Within HISS, substitutional arsenic on the bismuth site (AsBi) in PbBiO2Cl (space group P2_1/m) (1 in 8) is found to have a theoretical widest gap in the density of states around EF of 3.447 eV and a theoretical HOMO-LUMO energy gap ΔEHL of 3.447 eV. When PbBiO2Cl (alloy, I4/mmm) is measured, the band gap is 2.4 eV (absorption edge in diffuse reflectance at ambient pressure). Within DFT-r2SCAN, the (1 0 1) surface plane of Rh5InAl4 (space group P4/mmm) (8.7 Å film) is found to have an average nearest-neighbor distance of 2.490 Å, an extent of the slab's atomic coordinates along the surface normal of 8.032 Å and a shortest interatomic distance of 2.423 Å. Within MACE-MPA-0 (machine-learned potential), substitutional nitrogen on the oxygen site (NO) (next to 3 Cd and 1 Zn) in CdZnO2 (space group R3m) (1 in 16) is found to have a substitutional energy of 4.42 eV. A neutral chlorine interstitial (Cl_i) in InSbCl6 (space group P312) (24-atom cell) was studied in HSE06+D3(BJ), where its theoretical widest gap in the density of states around EF equals 1.864 eV, its theoretical HOMO-LUMO energy gap ΔEHL equals 1.603 eV, its net spin magnetisation per cell equals 1 Bohr magnetons and its highest spin moment of any atom equals 0.433 Bohr magnetons.